crystal; space group; case; theory; result; lab value
Ba1 Ge4 Ir4; I4/m; -; r²SCAN; "density 11.55 g/cm³; energy above competing phases 111 meV/atom; cohesive energy 5.54 eV/atom; states at Fermi level 0.42 per eV per atom"; -
Li47 N11 Te7; Cm; -; r²SCAN; volume 12.7 Å³ per atom; -
Al1 Fe1 O2; R-3m; u: 4.4, double counting: following, kelvin: 600; PBEsol+DMFT at 600 K with U = 4.4 eV, paramagnetic; "paramagnet's gap by DMFT 0.0 eV; paramagnet's largest lasting local moment along one axis by DMFT 3.0 μB; largest instantaneous local moment along one axis by DMFT 3.10 μB"; -
Ca2GeSiN4; I-4; -; HSE06; net magnetic moment 0.00 μB per atom; -
Ac2 Cd1 Te4; Fd-3m; -; HSE06; calculated band gap 0.83 eV; -
BaTa2O6; Imma; -; PBE; formation energy -2.91 eV per atom; -
ArNiF4; P-1; -; r²SCAN+rVV10; net magnetic moment 0.17 μB per atom; -
perovskite FeTiO3; Pnma; -; r²SCAN+U; net magnetic moment 0.00 μB per atom; -
Ca1 Li1 N1; F-43m; -; r²SCANh; formation energy -0.72 eV per atom; Ca1 Li1 N1 (Pnma): formation enthalpy = -217 kJ/mol (powder, high-temperature oxide melt drop solution calorimetry)
Ac1 K1 Te2; R-3m; -; HSE06; calculated band gap 2.51 eV; -
SnBrF; Pnma; -; vdW-DF-cx; volume 23.7 Å³ per atom; -
In4 Pt5 U2; P-3m1; -; r²SCAN; formation energy -0.70 eV per atom; -
TaRhB; Cmcm; -; r²SCAN; "density 13.38 g/cm³; cohesive energy 7.20 eV/atom; states at Fermi level 0.624 per eV per atom"; -
Al2 Li1 Pd1; Fm-3m; -; PBE; net magnetic moment 0.00 μB per atom; -
Bi1 Ca1 Li1; F-43m; -; r²SCAN+rVV10; formation energy -0.84 eV per atom; -
F2 O1 Te1; P2₁; -; HSE06; calculated band gap 5.69 eV; -
Sr2TlGa; Fm-3m; -; r²SCAN; formation energy -0.44 eV per atom; -
Cl6 Co2 Rh1; Pnnm; -; r²SCAN; net magnetic moment 0.00 μB per atom; -
F5 N1 Rb2 W1; I4mm; -; r²SCAN; formation energy -2.58 eV per atom; -
Ba1 Cr2 Li2 O8; R-3; -; r²SCAN; "oxidation limit against Li 4.08 V; reduction limit against Li 2.65 V; capacity for Li of the first step of oxidation 70 mAh/g; capacity for Li of the first step of reduction 70 mAh/g"; -
high-pressure hexagonal Li₂CO₃; -; -; r²SCAN0; net magnetic moment 0.00 μB per atom; -
B1 Er1 Ir3; Pm-3m; -; PBE; bulk modulus 226 GPa; -
cubic SrVO₃; -; -; r²SCAN; "density 5.47 g/cm³; energy above competing phases -16 meV/atom; cohesive energy 6.04 eV/atom; states at Fermi level 0.27 per eV per atom"; -
Cs2 F6 Na1 Tl1; Fm-3m; -; HSE06; calculated band gap 5.66 eV; -